With DFT-PBEsol, we obtain for orthorhombic ErIrP (No. 62) (remark: 4f moments left out) a total magnetic moment per atom of 0.00 Bohr magnetons per atom.
Calculations on tetragonal SrZn$_{3}$Ga (No. 107) with DFT-r2SCAN yield a shear modulus of 31 GPa and a tensile modulus of 80 GPa.
With DFT-PBEsol, we obtain for hexagonal LiHg$_{3}$ (No. 194) a formation energy per atom of -0.26 eV per atom. As measured, LiHg3 (P63/mmc) has a formation enthalpy of -0.29 eV per atom (give or take 0.022, at 291 K).
Calculations on orthorhombic BaCuScSe$_{3}$ (No. 63) with r2SCAN+rVV10 yield a mean atomic volume of 23.7 A^3/atom.